{"compound": "monoclinic Lu₂CCl₂", "space_group": "No. 12", "method": "rev-vdW-DF2", "mean atomic volume [Å3/atom]": 20.1}
{"compound": "tetragonal FeCoPd₂P₂", "space_group": "No. 115", "method": "DFT-PBEsol", "mean atomic volume [Å3/atom]": 12.2}
{"compound": "IrPTe", "space_group": "P21/c", "system": "(001) surface, 9.1 Å film", "method": "DFT-HSE06", "VBM depth below vacuum [eV]": 4.93}
{"compound": "monoclinic HfZn₃AlGa₂", "space_group": "No. 12", "method": "DFT-r2SCAN", "transverse elastic wave velocity in the polycrystal [km/s]": 2.717, "Debye temperature ΘD from the average sound velocity [K]": 344.4}
{"compound": "rhombohedral Li₃CuCl₄", "space_group": "No. 160", "system": "(112̄0)-oriented surface, 3.8 Å thick", "method": "HISS", "calculated lowest direct band-gap energy E_dir [eV]": 5.737}
{"compound": "Zr6Sn2O", "space_group": "P4/mnc", "method": "DFT-r2SCAN", "lattice parameter a [Å]": 6.142, "unit-cell parameter c [Å]": 9.571}
{"compound": "monoclinic HfTiSSe₃", "space_group": "No. 6", "system": "nanosheet, 3 ML", "method": "HSE06+D3(BJ)", "remark": "doubtful: this k-mesh is coarse for a metal", "EA [eV]": 5.29}
{"compound": "Cr6GaAs", "space_group": "Pm-3", "system": "Hg substituting for Ga, 1 in 4", "method": "DFT-r2SCAN", "D(E) averaged from about 0.4 eV below to about 0.4 eV above EF [states/eV per atom]": 0.778}
{"compound": "KRhF₆", "system": "(112̄0)-oriented film, thickness ≈ 8 Å", "method": "DFT-HSE06", "remark": "doubtful", "calculated electronic band gap [eV]": 1.98}
{"compound": "tetragonal Sc₅Co₄Ga", "space_group": "No. 123", "system": "(101)-oriented surface, 9.2 Å thick", "method": "rev-vdW-DF2", "work function φ [eV]": 3.86}
{"compound": "ZrTiN", "space_group": "C2/m", "system": "(001) surface, 4.9 Å film", "method": "PET-OMat-S (machine-learned potential)", "surface formation energy [J/m²]": 1.60}
{"compound": "tetragonal Mo₂RuCu", "space_group": "No. 99", "system": "(110)-oriented surface, 9.0 Å thick", "method": "HISS", "work function φ [eV]": 4.82}
{"compound": "Ba2GeP2", "space_group": "P21/c", "system": "In substituting for Ge, 1 in 8", "method": "M11", "net spin magnetisation per cell [μB]": 1, "maximum local spin moment [μB]": 0.148}
{"compound": "hexagonal Sc₃CoGa₃Sn₂", "space_group": "No. 189", "method": "DFT-PBEsol", "D(E) averaged from about 0.2 eV below to about 0.2 eV above EF [states/eV per atom]": 0.392, "Voigt–Reuss–Hill shear modulus [GPa]": 53.37, "Young's modulus E in the Hill approximation [GPa]": 132.9, "elastic modulus C11 [GPa]": 140.4, "elastic modulus C12 [GPa]": 62.02, "elastic modulus C13 [GPa]": 54.15}
{"compound": "α-SrUO₄", "system": "(112̄0)-oriented surface, 3.9 Å thick", "method": "HISS", "calculated lowest direct band-gap energy E_dir [eV]": 4.738}
{"compound": "tetragonal La₂AgGa₂", "space_group": "No. 127", "method": "MS-B86bl", "D(E) averaged from about 0.2 eV below to about 0.2 eV above EF [states/eV per atom]": 0.910}
{"compound": "orthorhombic AgNCO", "space_group": "No. 63", "system": "neutral N vacancy, simulation box of 32 atoms", "method": "rVV10", "remark": "doubtful: the cell isn't fully relaxed", "calculated maximum gap around the Fermi energy [eV]": 1.520, "calculated energy gap between occupied and unoccupied states [eV]": 0.000, "experiment": "undoped AgNCO (Cmcm): optical gap = 4.0 eV (optical)"}
{"compound": "tetragonal YTiIr₂Al", "space_group": "No. 119", "method": "MACE-MPA-0 (machine-learned potential)", "Voigt–Reuss–Hill shear modulus [GPa]": 33.98, "Young's modulus E in the Hill approximation [GPa]": 94.15, "elastic modulus C11 [GPa]": 165.7, "elastic modulus C12 [GPa]": 110.5, "elastic modulus C13 [GPa]": 123.4, "elastic modulus C33 [GPa]": 199.5}
{"compound": "tetragonal Cs₂SrMgBi₂", "space_group": "No. 115", "system": "neutral Cs vacancy, simulation box of 24 atoms", "method": "HISS", "remark": "doubtful: the k-mesh, or the interpolation on it, may be too coarse", "calculated maximum gap around the Fermi energy [eV]": 0.949, "calculated energy gap between occupied and unoccupied states [eV]": 0.064}
{"compound": "tetragonal BaAu₂GaGe", "space_group": "No. 129", "system": "(100)-oriented surface, 4.6 Å thick", "method": "DFT-r2SCAN", "remark": "doubtful", "work function φ [eV]": 2.94}
{"compound": "La3GeS2", "space_group": "P-3m1", "method": "DFT-r2SCAN", "ΔEf [eV per atom]": -1.96}
{"compound": "orthorhombic Ca₂VO₄", "space_group": "No. 55", "system": "(010)-oriented surface, 13.7 Å thick", "method": "DFT-PBEsol", "net spin moment [μB per atom]": 0.14}
{"compound": "cubic Ca₆PtO₈", "space_group": "No. 225", "method": "DFT-HSE06", "calculated maximum gap around the Fermi energy [eV]": 3.571, "calculated energy gap between occupied and unoccupied states [eV]": 3.571}
{"compound": "Ir2NiCu2Al3", "space_group": "Cmm2", "system": "neutral Cu vacancy, 32-atom cell", "method": "r2SCAN+rVV10+SOC", "D(E) averaged from about 0.4 eV below to about 0.4 eV above EF [states/eV per atom]": 0.486}
{"compound": "tetragonal Pt₃Cu", "space_group": "No. 123", "system": "(110)-oriented surface, 3.9 Å thick", "method": "DFT-PBEsol", "remark": "doubtful", "D(E) averaged from about 0.2 eV below to about 0.2 eV above EF [states/eV per atom]": 1.759}
{"compound": "tetragonal Ba₅SrLa₂In₈", "space_group": "No. 139", "method": "DFT-HSE06", "remark": "doubtful: the cell and its end members may not have kept one structure", "mixing energy relative to Sr₃LaIn₄ and Ba₃LaIn₄ in the P4/mmm structure [meV per atom]": -4.773}
{"compound": "rhombohedral Ca₃Ir₂Ga", "space_group": "No. 167", "system": "Li dopant on a Ga site, on 1 of 4 sublattice sites", "method": "r2SCAN+SOC", "D(E) averaged from about 0.4 eV below to about 0.4 eV above EF [states/eV per atom]": 0.485}
{"compound": "Sc7CBr12", "space_group": "R3", "system": "Cl substituting for Br (site 3 of 4), 1 in 24", "method": "DFT-HSE06", "remark": "doubtful: the cells may differ in a second way, such as a distortion that only some of them made, so their differences needn't come from the stated change", "substitutional energy [eV]": -0.50}
{"compound": "GaAl2Sb3", "space_group": "P2", "system": "neutral Ga vacancy, 24-atom cell", "method": "optB88-vdW", "calculated maximum gap around the Fermi energy [eV]": 0.355, "calculated energy gap between occupied and unoccupied states [eV]": 0.000}
{"compound": "trigonal LiRuF₆", "space_group": "No. 149", "system": "neutral F self-interstitial, pure-element reservoirs, 24-atom supercell", "method": "SevenNet-l3i5 (machine-learned potential)", "formation enthalpy [eV]": 0.26}
{"compound": "tetragonal Sc₄CoAl₃", "space_group": "No. 123", "system": "Ir dopant on a Co site, on 1 of 4 sublattice sites", "method": "PBEsol+DMFT", "maximum long-time d-shell magnetic moment in the paramagnetic phase [μB]": 0.684, "maximum instantaneous local moment of a d shell [μB]": 1.559}
{"compound": "tetragonal SrMg₂Ir₂", "space_group": "No. 139", "method": "N12", "mean atomic volume [Å3/atom]": 20.7}